Simulation summary

Formula, Symmetry, System, Method, Theoretical smallest direct gap [eV], lab value
Sc2InN3, "C2/m, #12", under +1.5% shear between [010] and [100], DFT-PBEsol, 0.748, -
ordered InP0.6Sb0.4, "Cm, #8", -, r2SCAN+rVV10, 0.265, -
ordered CdSe0.5Te0.5, "P3m1, #156", "-3% [1-100] uniaxial strain, lateral dimensions fixed", DFT-HSE06, 0.740, -
h-BN, P63/mmc, -1.5% uniaxial strain along [1-100], DFT-HSE06, 4.874, "BN (hexagonal (layered), P63/mmc): smallest direct gap = 6.42 eV (film, 300 K, photocurrent excitation spectroscopy)"
hexagonal GST225, -, -, DFT-PBE, 0.372, optical gap = 0.5 eV (hexagonal)
lead metastannate, "Amm2, #38", uniaxial strain ε = -2% along [001], DFT-PBE, 2.101, "unstrained PbSnO3 (Fd-3m): band gap = 2.8 eV (powder, UV-vis diffuse reflectance)"
ordered SnS1.5Se0.5, "P3m1, #156", -, MS2, 1.378, -
MgCd5S6, "P3m1, #156", using the MgCd5Se6 cell parameters, revPBE, 1.034, -